First-principles data

According to DFT-r2SCAN, MgHf3C2 (P6_3/mmc, hexagonal) has a formation energy of -0.7 eV per atom.
According to r2SCAN+rVV10, MoAlB MAB phase (Cmcm, orthorhombic) has a formation energy of -0.5 eV per atom. In experiments on it, the formation enthalpy is -132 kJ/mol (layered orthorhombic MoAlB, ceramic, 298 K, thermal analysis and calorimetry with literature data for MoB and Al).
At the r2SCAN+rVV10 level, Ni3IrGe4 (Pm) shows a formation energy of -0.3 eV per atom.
At the r2SCAN+rVV10 level, PdSe2O5 (C2/c, monoclinic) shows a formation energy of -0.7 eV per atom.
At the r2SCAN+rVV10 level, ordered Mg0.2Zn0.8O (P4_2/m, tetragonal) shows a formation energy of -1.9 eV per atom.
According to DFT-HSE06, B25C6N25 (Cm, monoclinic) has a formation energy of -1.2 eV per atom.
At the DFT-r2SCAN level, Ca3SnO3Te (Pmn21) shows a formation energy of -2.4 eV per atom.
At the r2SCAN+rVV10 level, Mo2N3 (P63/mmc) shows a formation energy of -0.5 eV per atom.
At the r2SCAN+rVV10 level, Ba11Ga9C60 (Amm2, orthorhombic) shows a formation energy of -0.2 eV per atom.
According to DFT-r2SCAN, LuHfF7 (P2_1/c, monoclinic) has a formation energy of -4.2 eV per atom.
At the r2SCAN+rVV10 level, Ca15Al4Sb6Te12 (C2/m, monoclinic) shows a formation energy of -1.4 eV per atom.
According to r2SCAN+U, Mg4HgV3P16O48 (P-1, triclinic) has a formation energy of -2.5 eV per atom.
According to DFT-r2SCAN, Cu2MgGeSe4 (I-42m) has a formation energy of -0.6 eV per atom.
At the DFT-r2SCAN level, Sr2Si2H7 (P-3, trigonal) shows a formation energy of -0.3 eV per atom.
According to DFT-r2SCAN, B5C6N5 (Cc, monoclinic) has a formation energy of -0.8 eV per atom.
At the DFT-HSE06 level, FeAl2VO6 (R3, rhombohedral) shows a formation energy of -2.7 eV per atom.
At the vdW-DF-cx level, GeAs (P-6m2) shows a formation energy of 0.0 eV per atom.
According to DFT-r2SCAN, Ca2TeO5 (Pnma) has a formation energy of -2.3 eV per atom.
At the DFT-r2SCAN level, K5BaPd9Se12 (Fmm2, orthorhombic) shows a formation energy of -0.8 eV per atom.
According to DFT-r2SCAN, HfV3C (Pnma, orthorhombic) has a formation energy of -0.3 eV per atom.
According to DFT-r2SCAN, Zr3Au2C2 (R-3m, rhombohedral) has a formation energy of -0.8 eV per atom.
At the DFT-r2SCAN level, disodium ditungstate (Cmc2_1, orthorhombic) shows a formation energy of -2.3 eV per atom. Experiment gives Na2W2O7 (Cmce) a formation enthalpy of -2401 kJ/mol.
At the r2SCAN+rVV10 level, NaTl2SbTe3 (P2_13, cubic) shows a formation energy of -0.4 eV per atom.
According to r2SCAN+U, Li6La2Al6Ti2O19 (R-3, rhombohedral) has a formation energy of -3.0 eV per atom.
According to DFT-r2SCAN, Zr4SnB2N2 (P3m1, trigonal) has a formation energy of -1.3 eV per atom.
According to DFT-r2SCAN, RbCuGaAlS4 (C2/c, monoclinic) has a formation energy of -1.1 eV per atom.
According to DFT-r2SCAN, hafnium molybdate (R-3, rhombohedral) has a formation energy of -2.5 eV per atom.
At the DFT-r2SCAN level, ZrWMo (Imma, orthorhombic) shows a formation energy of -0.1 eV per atom.
According to DFT-r2SCAN, Ba3Sc2W2O12 (Pn-3m, cubic) has a formation energy of -3.1 eV per atom.
At the DFT-r2SCAN level, Ba8Hf3Ta4O24 (I4/mmm, tetragonal) shows a formation energy of -3.4 eV per atom.
According to DFT-r2SCAN, NdCoSi (P4/nmm, tetragonal) has a formation energy of -0.6 eV per atom.
At the DFT-r2SCAN level, TiWBi (P4/nmm, tetragonal) shows a formation energy of -0.1 eV per atom.